DFT results

NiTi (space group P4/nmm)
functional: optB86b-vdW
volume per atom: 13 A^3/atom
experiment: NiTi (P21/m): volume = 13.70 Å³/atom (diffraction)

Co2Cu2N (space group P4/mmm)
functional: PBE
formation enthalpy: 0.4 eV atom⁻¹

Sn3N4 (space group P31c)
functional: GLLB-SC
calculated direct band gap: 1.438 eV
experiment: Sn3N4 (γ, spinel, Fd-3m): band gap = 1.55 eV

In2Sb2SeTe5, 2D form
functional: PBEsol
mean nearest-neighbour (NN) spacing: 2.876 Å
geometric thickness (center to center of the outermost atoms): 7.251 Å
cell parameter a: 4.200 Å
lattice parameter b: 7.103 Å
average distance from the In site to its 6 nearest neighbors: 2.957 Å